First-principles data

Crystal  Space group  System  Theory  Result  measured
KVN2  Fd-3m, #227  -  r2SCAN meta-GGA  lowest optical phonon at the zone centre (negative if imaginary) -158.4 cm⁻¹  -
Pd4ZnAg2  Immm, #71  -  HSE06 hybrid DFT  theoretical band gap 0.00 eV  -
HgGe2SnTe4  Cmmm  -  GGA-PBEsol  energy of formation -0.12 eV per atom  -
Sn3Ge2SiN8  R3m, #160  +1% [1-100] uniaxial strain  DSH  theoretical band gap 2.18 eV  -
scheelite-type yttrium orthovanadate  -  +2.4% biaxial strain in (100), no Poisson relaxation  HSE06 hybrid DFT  theoretical smallest direct gap 4.446 eV; mean in-plane stress, positive in tension 7.159 GPa  unstrained YVO4 (I41/amd): band gap 3.5 eV (host of activated phosphor)
rock salt tantalum carbide  -  +0.8% biaxial strain parallel to (001)  MACE-MPA-0 (machine-learned potential)  lowest optical phonon at the zone centre (negative if imaginary) 419.0 cm⁻¹  -
CClN  Pmmn  -  HSE06+D3  volume 21.5 Å³ per atom  volume 21.63 Å³/atom (diffraction)
ScBiH2ClI3  P3m1, #156  -  r²SCAN+D3(BJ)  theoretical smallest direct gap 1.468 eV  -